GGA-PBE predicts that RuCuAl₄ (112̄0) (R3̄m) (4.0 Å film) (remark: doubtful: it includes the strain energy of another functional's geometry) has a surface energy γ of 1.5 J/m2.
GGA-PBE gives Cs₂MnH₃F₃ (Fmm2) (remark: doubtful: the cell and its end members may not have kept one structure) an E_mix (ref. Cs₂MnF₆ and Cs₂MnH₆, both Fm3̄m) of -25.37 meV/atom.
WC predicts that fcc zirconium (001) (8.9 Å film) (remark: doubtful: it includes the strain energy of another functional's geometry) has a surface energy γ of 1.6 J/m2. As measured, Zr (α (hcp), P63/mmc) has a mean surface energy of 1.9 J/m².
PBE+D3(BJ) predicts that alpha-stannous oxide has a length of lattice vector a of 3.837 angstrom and a c of 4.742 angstrom. In experiments on it, a = 3.849, c = 4.894 Å (296 K, diffraction).
LDA gives Ga₂AlN₃ (112̄0) (P3m1) (7.9 Å film) (remark: doubtful: it includes the strain energy of another functional's geometry) a surface energy γ of 2.4 J/m2.
LDA predicts that ordered MgS₀.₅Te₀.₅ (P3m1) has a calculated Eg of 1.5 eV.
GGA-PBE gives a Sb dopant on a Se site in ordered SrSe₀.₅S₀.₅ (P4/mmm) (1 in 8) a net spin magnetization integrated over the cell of 1 μB and a largest atomic spin magnetic moment of 0.233 μB.
GGA-PBEsol gives neutral antisite Ga on the In sublattice in InGaNSb (R3m) (28-atom cell) a mean radial shift ⟨Δr⟩ of the defect's first neighbours (negative if inward) of -0.208 angstrom and a maximum host-atom displacement of 0.209 angstrom.
GGA-PBEsol predicts that ordered Ta₀.₂₅Nb₀.₇₅P (Cm) has a length of lattice vector a of 11.79 angstrom, a b-axis length of 3.320 angstrom, a c of 6.624 angstrom and an interaxial angle β in the conventional cell of 106.3 deg.
PBE+D3(BJ) predicts that a neutral Te-site vacancy in moncheite (platinum ditelluride) (27-atom cell, Te-rich) has an E_f of 2.3 eV.
GGA-PBEsol gives an isolated sheet of HfSnSe₄ a DOS near EF (about ±0.4 eV) of 0.216 states/eV per atom.
GGA-PBEsol predicts that a Sb dopant on a Ge site in germanium(IV) nitride (I4̄3d) (1 in 12) has a length of lattice vector a of 6.893 angstrom, a ⟨dNN⟩ (dopant site, 4-fold coordination) of 2.074 angstrom and a ΔV_atom/V_atom of 3.646 %.
PBE+D3(BJ) gives Li₂AgSb (100) (Cmcm) (8.1 Å film) an EA of 2.9 eV.
WC gives SrAlSi (112̄0) (P6̄m2) (4.2 Å film) (remark: doubtful) a DOS near EF (about ±0.2 eV) of 1.137 states/eV per atom.
LDA predicts that bcc iron (Im3̄m) has a magnetization M of 2.1 Bohr magnetons per atom. In the lab, Fe (Im-3m) shows a saturation moment per atom of 2.2 μB (bcc).
TPSS predicts that ordered GaAs₀.₅Sb₀.₅ (R3m) has a DOS near EF (about ±0.4 eV) of 0.042 states/eV per atom.
GGA-PBEsol predicts that a neutral Pd vacancy in WPtPd (Imm2) (under -1.2% of biaxial strain in the (001) plane (on the ordered crystal's own axes), 27-atom cell) has a DOS near EF (about ±0.4 eV) of 0.552 states/eV per atom.
HSE06@PBE gives a neutral Te-site vacancy (site 2 of 2) in WMo₃Se₆Te₂ (P3m1) (36-atom cell) (remark: doubtful) a calculated largest gap near EF of 0.643 eV.
GGA-PBEsol predicts that CoAgAl₂ (110) (P4/mmm) (6.0 Å film) has a DOS near EF (about ±0.2 eV) of 0.714 states/eV per atom.
PET-OMat-S (machine-learned potential) predicts that CoNiCu₂Al₆ (P3m1) has a ΔEf of -0.4 eV atom⁻¹.
AM05 predicts that Ni₂Pt₄Ge₃ (Amm2) has a DOS near EF (about ±0.4 eV) of 0.335 states/eV per atom.
GGA-PBE predicts that PtIn₂ (Fm3̄m) has a V/N of 22 Å^3/atom. In the lab, PtIn2 (Fm-3m) shows a volume of 21.37 Å³/atom (diffraction).
GGA-PBEsol predicts that In₂BAs₃ (P3m1) has a calculated Eg of 0.0 eV.
GGA-PBEsol predicts that Mg substituting for Al (site 3 of 3) in GaAl5N6 (R3) (1 in 20) (remark: doubtful: it includes the strain energy of another functional's geometry) has a substitution energy E_sub of 3.4 eV.